DFT results

MACE-MPA-0+D3(BJ) (machine-learned potential) run on LiH₃S₂ (space group C2/m) (remark: doubtful: it relaxed to a cell whose proportions differ from the given one's by over 8%) finished: average volume per atom = 15.6 Å³ per atom
r2SCAN+D4 run on Sb₂SSe₂ (space group C2/m) finished: average volume per atom = 26.3 Å³ per atom
PET-OMat-S (machine-learned potential) run on Pd8SbTe2 (space group C2/m) finished: average volume per atom = 17.5 Å³ per atom
r²SCAN run on Ag₂AuIn intermetallic (space group P3m1) finished: average volume per atom = 18.8 Å³ per atom
r²SCAN run on TaNbNi₈Al₂ intermetallic (space group P4̄m2) finished: average volume per atom = 12.1 Å³ per atom
MACE-MPA-0+D3(BJ) (machine-learned potential) run on Hf₂ZrS₂Se₄ (space group C2/m) finished: average volume per atom = 23.3 Å³ per atom
r²SCAN run on Y3Pt2Cd4 (space group C2/m) finished: average volume per atom = 23.0 Å³ per atom
r²SCAN run on strontium niobium vanadium oxide Sr₅NbV₃O₁₅ (space group P3m1) finished: average volume per atom = 12.2 Å³ per atom
PET-OMat-S (machine-learned potential) run on magnesium arsenide MgAs₄ (space group P2₁/c) finished: average volume per atom = 24.1 Å³ per atom [measured: MgAs4 (P41212): volume 22.91 Å³/atom (diffraction)]
PET-OMat-S (machine-learned potential) run on Sc₄ZrRh intermetallic (space group C2/m) finished: average volume per atom = 21.7 Å³ per atom
PET-OMat-S (machine-learned potential) run on TiMo (space group Pm-3m) finished: average volume per atom = 15.8 Å³ per atom
PET-OMat-S (machine-learned potential) run on fct CoPt finished: average volume per atom = 13.4 Å³ per atom [measured: volume 13.34 Å³/atom (diffraction)]
r²SCAN run on TiWCoRu5Al4 (space group Pmm2) finished: average volume per atom = 13.5 Å³ per atom
GGA-PBEsol run on barium arsenide Ba₂As (space group Fm3̄m) finished: average volume per atom = 38.4 Å³ per atom [measured: Ba2As (I4/mmm): volume 38.07 Å³/atom (diffraction)]
GGA-PBEsol run on lanthanum platinum palladium silicide LaPt₂PdSi₂ (space group P3̄m1) finished: average volume per atom = 17.7 Å³ per atom
r2SCAN+rVV10 run on rock-salt YSb (space group Fm3̄m) finished: average volume per atom = 29.7 Å³ per atom [measured: volume 29.28 Å³/atom (diffraction)]